First-principles data

| Formula | Space group | Case | Functional | Remark | Result | observed |
|---|---|---|---|---|---|---|
| Sr4SeS3 | Pm-3m | - | DFT-LDA | - | bulk modulus B 56 GPa | - |
| AlPO4 | P21 | - | MACE-MPA-0 (machine-learned potential) | - | V/N 16.4 Å³ per atom | AlPO4 (P3221): volume 12.88 Å³/atom (298 K, diffraction) |
| Ni2CoSi6 (100) surface | I4/mmm | 5.7 Å thick | GGA-PBEsol | - | average distance from each atom to its closest neighbor 2.297 angstrom; vertical distance between the film's topmost and bottommost nuclei 3.897 angstrom; closest atom–atom distance 2.262 angstrom | - |
| ordered NaCl0.5Br0.5 (11-20) surface | R-3m | 4.0 Å thick | r²SCAN | - | ionization potential (IP) 6.59 eV | - |
| hexagonal H2CdO2 | - | neutral Li interstitial defect, 30-atom host supercell | PBE+D3(BJ) | - | calculated maximum gap around the Fermi energy 1.569 eV; calculated ε(lowest unoccupied) − ε(highest occupied) 0.000 eV | H2CdO2 (P-3m1): band gap 4.45 eV (nanostructure, 40 nm, optical absorption) |
| ordered PbS0.75Se0.25 | Cmmm | +1.5% in-plane biaxial strain, (001)-oriented (pseudocubic {110}) | r2SCAN+rVV10 | - | calculated maximum gap around the Fermi energy 0.372 eV; calculated ε(lowest unoccupied) − ε(highest occupied) 0.372 eV | - |
| In2GaAlP4 | Cm | neutral P vacancy (site 5 of 8), 32-atom cell | r2SCAN+rVV10 | doubtful | total spin moment ms of the cell 0.333 Bohr magnetons; maximum local spin moment 0.031 Bohr magnetons | - |
| InS | - | P atom occupying a S lattice site in a sheet, doped with 25% phosphorus | GGA-PBEsol | - | distance between the outermost atomic planes 5.016 angstrom; ⟨dNN⟩ (dopant site, 3-fold coordination) 2.469 angstrom; areal strain based on area per atom 5.987 % | - |
| B27 TiSi | - | - | rVV10 | - | average DOS within approximately ±0.2 eV of the Fermi level 0.314 states/eV per atom | - |
| zinc-blende BP | F-43m | (110) surface, 4.8 Å film | LDA (VWN) | doubtful: it includes the strain energy of another functional's geometry | E_surf 2.42 J m-2 | - |
| SnSi5C6 | Cm | - | r²SCAN | - | CBM effective mass 0.30 m_0 | - |
| hexagonal CdSe (11-20) surface | - | 8.6 Å thick | revTPSS | - | ionization potential (IP) 5.89 eV | CdSe (P63mc): ionisation energy 6.62 eV (photoemission) |
| C | R-3m | sheet, 2 layers | r2SCAN+rVV10 | without LO-TO splitting | highest Γ-point phonon frequency 1603 cm^-1 | - |
| PdPtSe4 | P2/m | P atom occupying a Se lattice site (next to 1 Pd and 2 Pt), 1 of 16 replaced | DFT-LDA | - | average DOS within approximately ±0.4 eV of the Fermi level 0.334 states/eV per atom | - |
| C54 TiGe2 (100) surface | Fddd | 3.8 Å thick | GGA-PBEsol | - | vacuum work function 4.07 eV | - |
| CdI2-type SnSe2 | - | 2D form, 4-layer slab | r2SCAN+rVV10 | - | ionization potential (IP) 6.19 eV | - |